compound	symmetry	case	theory	remark	result
Ba2CaWO6	I4/m, #87	-	a hybrid's calculation of manganese's light (HSE06 ΔSCF on r²SCAN+U's structure, scaled to measurement)	-	photon energy of Mn(II) emission 2.053 eV
OsGe32Si31	P-43m, #215	-	hybrid DFT (HSE06)	-	theoretical bandgap energy 1.15 eV
La4SeBr5	C2/m, #12	-	DFT (r2SCAN)	-	density 5.13 g/cm³; E_compound − E_competing phases 14 meV/atom; energy of cohesion 4.50 eV/atom; DOS at the Fermi level 0.25 per eV per atom
Cu3SbTe4	I-42m, #121	O in an interstitial position (O_i)	r²SCAN+rVV10	-	effective volume of one added oxygen atom 7.0 Å3; Δμ_tot of the cell upon incorporation of a single O atom 0.00 μB
In4SbAs3	P-43m	interstitial Na	a hydrogen-like model (on r²SCAN+rVV10's band mass)	a hydrogen-like estimate	donor ionization energy ΔED from the conduction band edge 0.00 eV; deepest defect transition level, from the nearer of the VBM and CBM 0.00 eV
Ag2In2Te3S	C2, #5	(110) facet	r²SCAN+rVV10	-	electron affinity Eea calculated with a semilocal XC functional 4.53 eV; depth of the valence band maximum below the vacuum level in semilocal DFT 5.24 eV
Ca2PI	R-3m, #166	-	DFT (r2SCAN)	-	electronic contribution to the dielectric constant from r2SCAN 5.38
Lu2IrIn	Fm-3m, #225	(311) facet	DFT (r2SCAN)	-	γ_surf 1.17 J/m²
Ge3TeSe2	Cm	-	r²SCAN+rVV10	-	volume 24.6 A^3/atom
LaRhS3	Pnma, #62	(104) facet	DFT (r2SCAN)	perhaps lowered by a distortion	γ_surf 0.98 J/m²
orthorhombic Bi2SiO5	Cmc21, #36	substitutional Sr on the Bi site (Sr_Bi)	the study of a defect (r²SCAN, against HSE06's band edges)	-	defect formation energy (DFE) with EF at the center of the band gap, under defect-favoring growth conditions 0.36 eV
Sn5Se7	P21/m, #11	(10-2) facet	DFT (r2SCAN)	-	γ_surf 0.07 J/m²
ThB12	Fm-3m, #225	-	r²SCAN+rVV10	-	volume 8.4 A^3/atom
AuAsI	Cmcm, #63	-	r²SCAN+rVV10	-	density 7.59 g/cm³; E_compound − E_competing phases 154 meV/atom; energy of cohesion 2.72 eV/atom; DOS at the Fermi level 0.55 per eV per atom
Ag16Be8HfSi7Te32	I-4, #82	-	HSEsol	-	volume 27.4 A^3/atom
CaGa2O4	Fd-3m, #227	-	HSE06 (on a learned potential's structures, which DFT didn't relax again where its forces were small, with any size correction from that potential's own relaxations, and in HSE06's lattice)	-	copper interstitial migration energy along the most favorable pathway (HSE06) 0.462 eV